{"compound": "ilmenite FeTiO₃", "method": "LDA", "net magnetization [μ_B/atom]": 0.8}
{"compound": "thortveitite-type Mn₂P₂O₇", "space_group": "C2/m, monoclinic", "method": "BLYP", "remark": "in its own antiferromagnetic order", "net magnetization [μ_B/atom]": 0.0}
{"compound": "half-Heusler MnNiSb", "expt.": "saturation moment per atom 1.28 μB (C1b)", "method": "RPBE", "net magnetization [μ_B/atom]": 1.3}
{"compound": "1T-NiTe₂", "method": "OFR2", "net magnetization [μ_B/atom]": 0.0}
{"compound": "Co₂SiO₄", "space_group": "Pnma, orthorhombic", "method": "PBE+D3", "remark": "D3 may have made this false; in its own antiferromagnetic order", "net magnetization [μ_B/atom]": 0.0}
{"compound": "NaCrSi₂O₆ pyroxene", "method": "rVV10", "remark": "in its own antiferromagnetic order", "net magnetization [μ_B/atom]": 0.0}
{"compound": "C15 GdFe₂", "expt.": "saturation moment per atom 1.12 μB (C15)", "method": "B3LYP", "net magnetization [μ_B/atom]": 1.1}
{"compound": "VMoO₅", "space_group": "P4/n, tetragonal", "method": "revPBE+D3", "remark": "D3 may have made this false; in its own antiferromagnetic order", "net magnetization [μ_B/atom]": 0.0}
{"compound": "hcp Sc", "space_group": "P6₃/mmc, hexagonal", "method": "r2SCAN0", "net magnetization [μ_B/atom]": 0.8}
{"compound": "full-Heusler Co₂TiGa", "expt.": "saturation moment per atom 0.2 μB (L2_1)", "method": "vdW-DF-cx", "net magnetization [μ_B/atom]": 0.2}
{"compound": "NaFeO2", "space_group": "Pna21", "expt.": "NaFeO2 (R-3m): saturation moment per atom 1.25 μB (in a saturating field, pulsed-field magnetization to 25 T)", "method": "RPBE", "remark": "in its own antiferromagnetic order", "net magnetization [μ_B/atom]": 0.0}
{"compound": "CuAl₂O₄ spinel", "method": "HSEsol", "remark": "in its own antiferromagnetic order", "net magnetization [μ_B/atom]": 0.0}
{"compound": "filled skutterudite PrFe₄P₁₂", "method": "RPBE", "remark": "4f moments left out", "net magnetization [μ_B/atom]": 0.0}
{"compound": "L12 FePd₃", "space_group": "Pm-3m, cubic", "expt.": "saturation moment per atom 1.06 μB (Cu3Au type, 300 K)", "method": "vdW-DF-cx", "net magnetization [μ_B/atom]": 1.1}
{"compound": "C40 VSi2", "space_group": "P6422", "method": "r2SCAN", "net magnetization [μ_B/atom]": 0.1}
{"compound": "CsCl-type ZrIr", "method": "r2SCAN+D3", "net magnetization [μ_B/atom]": 0.0}
{"compound": "CsGdZnTe₃", "space_group": "Cmcm, orthorhombic", "method": "rVV10", "remark": "in its own antiferromagnetic order", "net magnetization [μ_B/atom]": 0.0}
{"compound": "MnPSe₃", "space_group": "R-3, rhombohedral", "method": "revPBE", "remark": "it relaxed far from the starting structure; in its own antiferromagnetic order", "net magnetization [μ_B/atom]": 0.0}
{"compound": "Pd2MnSn", "space_group": "Fm-3m", "expt.": "net moment 1.06 μB/atom", "method": "r2SCAN+D3", "net magnetization [μ_B/atom]": 1.1}
{"compound": "Mn2SiO4", "space_group": "Pnma", "method": "PBE0", "remark": "in its own antiferromagnetic order", "net magnetization [μ_B/atom]": 0.0}
{"compound": "CdCl2-type CoCl₂", "space_group": "R-3m, rhombohedral", "method": "BLYP", "remark": "it relaxed far from the starting structure", "net magnetization [μ_B/atom]": 1.0}
{"compound": "TaCl₃", "space_group": "C2/m, monoclinic", "method": "revPBE", "remark": "it relaxed far from the starting structure", "net magnetization [μ_B/atom]": 0.0}
{"compound": "GdMnO₃", "space_group": "Pnma, orthorhombic", "method": "BEEF-vdW", "net magnetization [μ_B/atom]": 0.6}
{"compound": "kagome CsTi₃Bi₅", "method": "HSE06", "net magnetization [μ_B/atom]": 0.0}